## Mg3Zn2CdSe6 (P31m)
r²SCAN+D4 results
lowest zone-centre optic mode frequency (negative when imaginary): 50.37 cm^-1

## La3Si2N3O4 (I-4m2)
PET-OMAD-S (machine-learned potential) results
shear modulus (VRH average): 59.00 GPa
VRH Young's modulus: 155.7 GPa
single-crystal elastic constant C11: 251.0 GPa
single-crystal elastic constant C12: 218.3 GPa
single-crystal elastic constant C13: 123.7 GPa
single-crystal elastic constant C33: 116.1 GPa

## Ca3GeS (Pnma)
MACE-MPA-0 (machine-learned potential) results
Debye temperature Θ_D from the average sound velocity: 295.0 K

## GaAl3O6 (R-3)
r²SCAN0 results
computed bandgap energy: 8.09 eV
experiment: GaAl3O6 (alloy, R-3c): band gap = 7.88 eV (film, XPS energy-loss onset)